Calculated properties

Task: estimate the r²SCAN result for strontium rhodium zinc germanide (Sr<sub>2</sub>Rh<sub>4</sub>ZnGe<sub>3</sub>) [P-4m2, tetragonal].
Answer: electric field gradient V<sub>zz</sub> at Sr -0.80 ×10²¹ V/m², EFG asymmetry parameter η at the Sr site 0.66, unsigned quadrupole coupling constant (QCC) of Sr 5.89 MHz, highest ν<sub>NQR</sub>(Sr) 0.947 MHz, electric field gradient V<sub>zz</sub> at Zn 1.49 ×10²¹ V/m² and EFG asymmetry parameter η at the Zn site 0.00

Q: What does r²SCAN give for strontium gold silicide (SrAuSi<sub>2</sub>) [P2<sub>1</sub>/m, monoclinic]?
A: The ε<sub>1</sub> at 633 nm is 3.7 and the imaginary part of the relative permittivity at 633 nm is 19.

Q: What does r²SCAN give for Ti3RhPtIn3 [P-6]?
A: The electric field gradient V<sub>zz</sub> at In is -9.41 ×10²¹ V/m², the EFG asymmetry parameter η at the In site is 0.14, the unsigned quadrupole coupling constant (QCC) of In is 176 MHz and the highest ν<sub>NQR</sub>(In) is 29.2 MHz.

Task: estimate the r²SCAN+SOC result for C<sub>12</sub>H<sub>4</sub>Cl<sub>8</sub>CrN<sub>2</sub> [C2/c, monoclinic].
Answer: SOC-induced valence-band spin splitting 0.00 meV, valence-band spin-splitting coefficient α 0.00 eV Å, conduction-band spin splitting 0.00 meV and coefficient α of the linear-in-k spin splitting in the conduction band 0.00 eV Å

Task: estimate the r²SCAN result for Y4CuSeS2 [P2/m].
Answer: shear modulus μ 41.3 GPa, Young modulus 106 GPa, Poisson's coefficient ν 0.28, mass density 5.21 g/cm3, hydrostatic bulk modulus 81.3 GPa and universal anisotropic index 1.3

Q: What does r²SCAN give for MgTiSn<sub>4</sub> intermetallic [I4/mcm, tetragonal]?
A: The unsigned on-site spin magnetic moment (Ti, w/ SOC) is 0.83 Bohr magnetons.

Q: What does r²SCAN give for LaNiPtSn<sub>2</sub> intermetallic [P2<sub>1</sub>/m, monoclinic]?
A: The average Bader charge of La is 1.60 e, the average Bader charge of Ni is -0.56 e, the average Bader charge of Pt is -1.51 e and the average Bader charge of Sn is 0.24 e.

Q: What does r²SCAN give for Ca<sub>4</sub>PtAgAu<sub>2</sub> intermetallic [R-3m, rhombohedral]?
A: The ε<sub>2</sub>^inter(3 eV) is 6.7 and the ε<sub>2</sub>^inter(5 eV) is 5.2.

Q: What does r²SCAN give for Mo<sub>2</sub>RhPt intermetallic [Pmm2, orthorhombic]?
A: The Mo 4d PDOS per atom integrated over occupied states is 5.2, the barycentre of the filled part of the Mo 4d band referenced to the Fermi energy is -2.69 eV, the Rh 4d PDOS per atom integrated over occupied states is 8.1, the barycentre of the filled part of the Rh 4d band referenced to the Fermi energy is -3.09 eV, the Pt 5d PDOS per atom integrated over occupied states is 8.7 and the barycentre of the filled part of the Pt 5d band referenced to the Fermi energy is -4.51 eV.

Task: estimate the r²SCAN result for Ba<sub>2</sub>Pd<sub>3</sub>AgGa<sub>4</sub> intermetallic [P-4m2, tetragonal].
Answer: average Bader charge of Ba 1.26 e, average Bader charge of Pd -0.87 e, average Bader charge of Ag -0.47 e and average Bader charge of Ga 0.14 e

Q: What does HSE give for barium strontium cobalt oxide (BaSr<sub>2</sub>CoO<sub>5</sub>) [I4/mcm, tetragonal]?
A: The maximum absolute local magnetic moment on Co (atomic-sphere integration) is 3.04 Bohr magnetons and the maximum absolute local magnetic moment on O (atomic-sphere integration) is 0.37 Bohr magnetons.

Q: What does r²SCAN give for Y6Ag5Bi [Immm]?
A: The average Bader charge of Y is 1.58 e, the average Bader charge of Ag is -1.57 e and the average Bader charge of Bi is -1.66 e.

Q: What does r²SCAN give for Y<sub>2</sub>Ca<sub>3</sub>Si<sub>3</sub>O<sub>12</sub> [Ia-3d, cubic]?
A: The density-of-states mass of conduction electrons is 0.68 m₀, the electron effective density of states (Nc) at room temperature is 1.4e+19 cm^-3, the splitting between the lowest and second-lowest conduction bands is 0.92 eV, the valence-band hole effective mass is 3.8 m₀, the m<sub>dh</sub>* is 4.2 m₀ and the hole effective density of states (Nv) at room temperature is 2.2e+20 cm^-3.

Task: estimate the r²SCAN result for VMn<sub>3</sub>Ru<sub>4</sub> intermetallic [Pmmm, orthorhombic].
Answer: C44 83.7 GPa, C55 141 GPa and C66 145 GPa

Task: estimate the r²SCAN result for yttrium chromium gallium germanide (Y<sub>3</sub>CrGa<sub>3</sub>Ge<sub>2</sub>) [P-62m, hexagonal] (remark: metallic, and in good metals electrons carry most of the heat).
Answer: bulk modulus divided by modulus of rigidity 1.41, longitudinal sound velocity 5.09 km s⁻¹, shear-wave speed c<sub>s</sub> 3.08 km s⁻¹, average sound speed v<sub>avg</sub> 3.40 km s⁻¹, θ<sub>Debye</sub> 373 K and minimal lattice thermal conductivity (k<sub>min</sub>) 0.85 W/(m K)

Q: What does r²SCAN+rVV10 shifted to the HSE06 gap give for BiSeI [Pnma]?
A: The theoretical absorption onset energy minus bandgap is 0.07 eV, the photon energy at which the direct absorption coefficient reaches 10 μm⁻¹ is 2.60 eV, the α<sub>direct</sub> at λ = 589 nm is 0.00 per μm and the theoretical maximum power conversion efficiency of a 0.5 μm thick solar cell from direct absorption is 17.2 %.

Task: estimate the HSE result for cerium holmium yttrium nitride (Ce<sub>2</sub>HoYN<sub>4</sub>) [P2/m, monoclinic] (remark: 4f moments left out).
Answer: maximum absolute local magnetic moment on Ce (atomic-sphere integration) 0.85 Bohr magnetons

Q: What does r²SCAN+U give for rubidium silver iron fluoride (Rb<sub>2</sub>AgFeF<sub>6</sub>) [Fm-3m, cubic]?
A: The average QTAIM atomic volume of Rb is 24.8 Å³, the average QTAIM atomic volume of Ag is 18.2 Å³, the average QTAIM atomic volume of Fe is 7.2 Å³ and the average QTAIM atomic volume of F is 14.6 Å³.

In experiments on PdTe2 (Cd(OH)2 (C6) type, P-3m1), the density is 8.3 g/cm³ (single crystal, X-ray density). In experiments on PdTe2 (trigonal layered CdI2-type, P-3m1), the bulk modulus is 62.9 GPa (powder, 300 K, high-pressure XRD).
Q: What does r²SCAN give for PdTe<sub>2</sub> (palladium ditelluride) [Pa-3, cubic]?
A: The shear modulus μ is 24.1 GPa, the Young modulus is 65.4 GPa, the Poisson's coefficient ν is 0.36, the mass density is 8.11 g/cm3, the hydrostatic bulk modulus is 76.0 GPa and the universal anisotropic index is 0.03.

Task: estimate the r²SCAN result for titanium germanide (Ti<sub>5</sub>Ge<sub>3</sub>) [I4/mcm, tetragonal].
Answer: N(E<sub>F</sub>) 0.71 per eV per atom

Task: estimate the r²SCAN+rVV10 result for barium titanium sulfide (Ba<sub>3</sub>TiS<sub>5</sub>) [I4/mcm, tetragonal].
Answer: electric field gradient V<sub>zz</sub> at Ti -1.34 ×10²¹ V/m², EFG asymmetry parameter η at the Ti site 0.00, unsigned quadrupole coupling constant (QCC) of Ti 7.98 MHz and highest ν<sub>NQR</sub>(Ti) 1.71 MHz

Task: estimate the r²SCAN result for InSc<sub>4</sub>C<sub>2</sub>Sb [P-6m2, hexagonal].
Answer: ΔH<sub>f</sub> -0.78 eV atom⁻¹

Task: estimate the r²SCAN result for barium magnesium plutonium oxide (Ba<sub>3</sub>Mg<sub>2</sub>PuO<sub>9</sub>) [P-3m1, trigonal].
Answer: ΔH<sub>f</sub> -2.79 eV atom⁻¹

Task: estimate the r²SCAN+rVV10 result for YbNa<sub>4</sub>Si<sub>2</sub>Te<sub>6</sub> [C2, monoclinic].
Answer: Yb 5d PDOS per atom integrated over occupied states 1.6, Yb 4f PDOS per atom integrated over occupied states 13.9, normalized first moment of the occupied Yb 4f projected density of states about the VBM -0.02 eV, Si 3p PDOS per atom integrated over occupied states 2.5, Te 5s PDOS per atom integrated over occupied states 1.7 and normalized first moment of the occupied Te 5s projected density of states about the VBM -12.00 eV